First-principles data

Within r²SCAN, NbCo<sub>4</sub>Ti<sub>5</sub> [P4/mmm] (at 6 GPa) is found to have a D(E) averaged from about 0.2 eV below to about 0.2 eV above E<sub>F</sub> of 0.673 states/eV per atom, a spin polarization around the Fermi energy of 34.41 % and a maximum site-projected spin moment of 1.308 μB.
TiCo<sub>2</sub>Sn [P4/mmm] (+1% biaxial strain in the (001) plane, other dimensions held) was studied in GGA-PBEsol, where its D(E) averaged from about 0.2 eV below to about 0.2 eV above E<sub>F</sub> equals 0.749 states/eV per atom, its average band velocity magnitude at E<sub>F</sub> equals 1.933 10⁵ m/s, its spin polarization around the Fermi energy equals -33.42 %, its maximum site-projected spin moment equals 0.795 μB, its E(ε) − E(0) equals 3.243 meV atom⁻¹ and its ⟨σ<sub>∥</sub>⟩ (tension positive) equals 3.600 GPa. Experimentally, unstrained TiCo2Sn (Fm-3m) has an ordered moment of 1.03 μB (for Co, Moment per Co).
Within GGA-PBEsol, TiVFeCo [F-43m] (+1.6% biaxial strain in the (001) plane) is found to have a D(E) averaged from about 0.2 eV below to about 0.2 eV above E<sub>F</sub> of 0.976 states/eV per atom, an average band velocity magnitude at E<sub>F</sub> of 2.270 10⁵ m/s, a spin polarization around the Fermi energy of 56.48 %, a maximum site-projected spin moment of 1.041 μB, an E(ε) − E(0) of 4.758 meV atom⁻¹ and a ⟨σ<sub>∥</sub>⟩ (tension positive) of 4.333 GPa.
USn [R-3m] was studied in PBEsol+SOC, where its D(E) averaged from about 0.2 eV below to about 0.2 eV above E<sub>F</sub> equals 2.370 states/eV per atom, its maximum site-projected spin moment equals 1.705 μB, its maximum on-site orbital magnetic moment (absolute value) equals 0.845 μB and its energy per atom referenced to the P4/mmm structure equals -5.23 meV atom⁻¹.
Fe<sub>3</sub>Pt [P2/m] was studied in WC, where its D(E) averaged from about 0.2 eV below to about 0.2 eV above E<sub>F</sub> equals 0.794 states/eV per atom, its average band velocity magnitude at E<sub>F</sub> equals 3.436 10⁵ m/s, its spin polarization around the Fermi energy equals -43.37 % and its maximum site-projected spin moment equals 2.721 μB. In experiments on Fe3Pt (ordered fcc, Pm-3m), the ordered moment is 2.7 μB (for Fe).
Within r²SCAN, RuIr [P-3m1] (remark: doubtful: the average over energy may be far from the value at the Fermi level itself, and can even change the other way) is found to have a D(E) averaged from about 0.2 eV below to about 0.2 eV above E<sub>F</sub> of 0.846 states/eV per atom.
Sc2GaSb [Cmcm] (-2.4% uniaxial strain along [001]) was studied in SOGGA, where its D(E) averaged from about 0.2 eV below to about 0.2 eV above E<sub>F</sub> equals 0.518 states/eV per atom.
PbSeS [P-4m2] was studied in r2SCAN+D3(BJ) (remark: doubtful: it relaxed to a cell whose proportions differ from the given one's by over 8%), where its D(E) averaged from about 0.2 eV below to about 0.2 eV above E<sub>F</sub> equals 0.165 states/eV per atom, its Hill-averaged shear modulus G<sub>H</sub> equals 7.63 GPa, its aggregate Young's modulus Y (VRH) equals 21.16 GPa, its elastic constant C<sub>11</sub> equals 68.61 GPa, its elastic constant C<sub>12</sub> equals 19.45 GPa and its elastic constant C<sub>13</sub> equals 27.17 GPa.
CrAu<sub>5</sub> [Cmmm] (-2.4% uniaxial strain along [010]) was studied in TM, where its D(E) averaged from about 0.2 eV below to about 0.2 eV above E<sub>F</sub> equals 0.404 states/eV per atom, its spin polarization around the Fermi energy equals 1.37 % and its maximum site-projected spin moment equals 3.691 μB.
Within M11-L, CdSc<sub>2</sub>HfO<sub>6</sub> [P-6m2] is found to have a D(E) averaged from about 0.2 eV below to about 0.2 eV above E<sub>F</sub> of 0.103 states/eV per atom.
Within r²SCAN, LuFeC<sub>2</sub> [P4/nmm] is found to have a D(E) averaged from about 0.2 eV below to about 0.2 eV above E<sub>F</sub> of 0.416 states/eV per atom, a spin polarization around the Fermi energy of -24.45 %, a Hill-averaged shear modulus G<sub>H</sub> of 99.45 GPa, an aggregate Young's modulus Y (VRH) of 244.3 GPa, an elastic constant C<sub>11</sub> of 279.8 GPa and an elastic constant C<sub>12</sub> of 153.7 GPa.
FeRhPd [P4/nmm] was studied in GGA-PBEsol, where its D(E) averaged from about 0.2 eV below to about 0.2 eV above E<sub>F</sub> equals 1.092 states/eV per atom, its spin polarization around the Fermi energy equals 2.02 %, its maximum site-projected spin moment equals 2.759 μB, its magnetocrystalline anisotropy energy (positive for an easy axis) equals 0.049 meV atom⁻¹, its MAE density (easy axis if positive) equals 0.598 MJ/m³ and its μ<sub>orb</sub> of the most magnetic element equals 0.060 μB.